First-principles data

As measured, Ge (Fd-3m) has a Poisson's ratio of 0.27 (298 K), a longitudinal speed of sound of 5.32 km/s, a transverse speed of sound of 3.26 km/s and a Debye temperature of 374 K (compiled low-temperature limit). With LDA, we obtain for Ge a Hill-averaged Poisson ratio of 0.218, a polycrystalline longitudinal elastic wave velocity v_l of 5.056 km s⁻¹, a transverse acoustic velocity v_T in polycrystalline form of 3.037 km s⁻¹ and an elastic Debye temperature θ_D of 355.9 K.

Experimentally, Mg3Bi2 (P-3m1) has a shear modulus of 13.4 GPa (resonant ultrasound spectroscopy), a Young's modulus of 36 GPa (by resonant ultrasound spectroscopy), a longitudinal speed of sound of 3.12 km/s (polycrystal, resonant ultrasound spectroscopy) and a transverse speed of sound of 1.522 km/s (polycrystal, resonant ultrasound spectroscopy). With PBEsol, we obtain for Mg3Bi2 (C2/m, #12) a G_Hill of 15.60 GPa, a Hill-averaged Young's modulus of 41.41 GPa, an ω_max(Γ) of the simulation cell of 266.7 cm⁻¹, a Hill-averaged Poisson ratio of 0.327, a polycrystalline longitudinal elastic wave velocity v_l of 3.204 km s⁻¹ and a transverse acoustic velocity v_T in polycrystalline form of 1.623 km s⁻¹.

With r²SCAN, we obtain for TaLuS2 (P-6m2) a density of 8.342 g/cm³, a mean nearest-neighbour (NN) spacing of 2.534 Å, a lattice parameter a of 3.387 Å, a lattice constant c of 8.418 Å and an average distance from the Lu site to its 2 nearest neighbors of 2.668 Å.

With HSE06@PBE, we obtain for Cd2PbS3 (I-4m2, #119) a calculated E_g (direct) of 1.948 eV.

With PBE, we obtain for cubic SrF2 (P = 5 GPa) an electron band mass of 0.51 m₀.

As measured, LuC2 (I4/mmm) has a band gap of 0 eV (a metal, no gap). Calculations on CaC2-type LuC2 (I4/mmm) with PBEsol yield a calculated E_gap of 0.00 eV.

Calculations on NbTiMo2 (Cmmm, #65) with PBEsol yield an electron-phonon resistivity at 300 K of 15.6 uOhm cm.

With PET-OMat-S (machine-learned potential), we obtain for WMoC (P3m1, #156) a lowest zone-centre optic mode frequency (negative when imaginary) of 158.4 cm⁻¹.

With PBEsol, we obtain for HfSnO4 (I41md, #109) a polycrystalline longitudinal elastic wave velocity v_l of 6.424 km s⁻¹, a transverse acoustic velocity v_T in polycrystalline form of 3.420 km s⁻¹ and an elastic Debye temperature θ_D of 492.5 K.

Calculations on Ti2RuAl (P4/mmm, #123) with SevenNet-l3i5 (machine-learned potential) yield a G_Hill of 25.62 GPa, a Hill-averaged Young's modulus of 72.87 GPa, a stiffness matrix element C11 of 192.2 GPa, a stiffness matrix element C12 of 147.9 GPa, a stiffness matrix element C13 of 142.0 GPa and a stiffness matrix element C33 of 168.0 GPa.

With r²SCAN, we obtain for ZrTa3C4 (Pmmm) a ΔE_f of -0.83 eV/atom.

In the lab, unstrained ZnSe (F-43m) shows a = 5.669 Å (300 K). In the lab, unstrained ZnSe (cubic, F-43m) shows a density of 5.3 g/cm³. With PBEsol, we obtain for ZnSe (biaxial ε_∥ = +1%, (111) plane) a lattice parameter a of 5.655 Å, a density of 5.302 g/cm³, a mean nearest-neighbour (NN) spacing of 2.441 Å, a shortest bond length from Zn to its first coordination sphere of 2.441 Å, a longest Zn–neighbour distance in the first coordination sphere of 2.452 Å and an out-of-plane strain normal to (111) of -0.659 %.

With r²SCAN, we obtain for HfVNbN3 (I4mm, #107) (remark: not the ground state; doubtful) an atomic volume of 10.5 Å3/atom.

Measurements on ZrN (Fm-3m) find a plasma energy of 8.07 eV (at room temperature, by spectroscopic ellipsometry, on an epitaxial film). Calculations on ZrN (Fm-3m, #225) (in the unit cell of ZrC) with LDA yield an electronic density of states near the Fermi level (within about 0.2 eV) of 0.351 states/eV per atom, a mean carrier speed at the Fermi energy of 9.822 10⁵ m/s, a direction-averaged Drude plasma frequency of 8.502 eV and an orientationally averaged ρλ figure of merit of 6.833 10⁻¹⁶ Ω m².

With PBEsol, we obtain for cubic Li3Sb (biaxial ε_∥ = -1.6%, (001) plane) an electron band mass of 0.37 m₀.

In the lab, BaSe (Fm-3m) shows a band gap of 3.7 eV. Calculations on rock-salt BaSe (Fm-3m, #225) with GW (G0W0 from PBE) yield a calculated E_gap of 3.10 eV.

As measured, unstrained Os (hexagonal, P63/mmc) has a resistivity of 9.5 μΩ cm (298 K). Calculations on hexagonal close-packed Os (biaxial ε_∥ = -0.8%, (0001) plane) with r²SCAN yield an electron-phonon resistivity at 300 K of 6.9 uOhm cm.

Calculations on delafossite CuRhO2 (R-3m) (+1.6% biaxial strain in the (0001) plane, other dimensions held) with r²SCAN yield a strain energy E_s of 5.739 meV atom⁻¹ and a mean biaxial stress (tension positive) of 5.175 GPa.

Experiment gives Nb (Im-3m) a volume of 17.98 Å³/atom (diffraction). With WC, we obtain for Nb (Im-3m) an atomic volume of 17.7 Å3/atom.

With PET-OMAD-S (machine-learned potential), we obtain for NbPt2 (Immm) a compression modulus of 238 GPa.

Experimentally, TiAl3 (I4/mmm) has a resistivity of 20 μΩ cm (film, approximate value). Calculations on D022 TiAl3 with PBEsol (remark: doubtful) yield a phonon contribution to the c-axis resistivity at 300 K of 10.47 uOhm cm and a dimensionless electron–phonon coupling λ_el-ph of 0.161.

Calculations on WMoN (R3m, #160) with r²SCAN yield an atomic volume of 12.0 Å3/atom.

In experiments on NaRhO2 (R-3m), the band gap is 1.8 eV (298 K, UV-vis diffuse reflectance). With PBEsol, we obtain for O3-NaRhO2 (R-3m) a calculated E_gap of 1.19 eV.

With LDA, we obtain for B3 BeS (under uniaxial strain of +2.4% in the [111] direction, other dimensions fixed) a hole effective mass m_h* harmonically averaged over directions of 0.456 m₀, a strain energy E_s of 5.115 meV atom⁻¹ and a σ_uniaxial (tensile > 0) of 4.909 GPa.